Computed values

WNbS4 (space group P-6m2), neutral Nb vacancy, 24-atom cell, from the pure elements | LDA (remark: doubtful: it includes the strain energy of another functional's geometry) | ΔEf: 5.92 eV
2H-cuprous aluminate (space group P6_3/mmc), Ti substitutional on Al, 1 in 18 | HSE06 | computed energy gap between occupied and unoccupied states: 2.339 eV | net spin magnetization integrated over the cell: 1 Bohr magnetons | largest atomic spin magnetic moment: 0.753 Bohr magnetons
BaPdO3(11-20) surface (space group P6_3mc), 11.3 Å film | HSE06 | electron affinity (EA): 2.95 eV
BeZn4Te5 (space group I-4) | LDA (remark: doubtful: it includes the strain energy of another functional's geometry) | formation energy per atom: -0.37 eV atom⁻¹
AuCuIn4(101) surface (space group P4/mmm), 7.4 Å film | PBEsol (remark: doubtful) | density of states within about 0.2 eV of the Fermi energy: 0.483 states/eV per atom
magnesium bismuthide (space group R-3c) | PBEsol | stiffness matrix element C44: 9.51 GPa | VRH Poisson's ratio: 0.332 | speed of sound (longitudinal, polycrystalline): 3.055 km/s | transverse elastic wave velocity in the polycrystal: 1.533 km/s | Debye characteristic temperature from elastic data: 168.6 K [measured: Mg3Bi2 (P-3m1): longitudinal speed of sound = 3.12 km/s (polycrystal, resonant ultrasound spectroscopy), transverse speed of sound = 1.52 km/s, Debye temperature = 175 K (single crystal, calorimetric, T^3 term of low-temperature heat capacity)]
SnSTe (space group Imma) | PET-OMat-S (machine-learned potential) | formation energy per atom: -0.22 eV atom⁻¹
CsTe (space group Pbam) | SG4 | electron effective mass m*: 0.94 m_0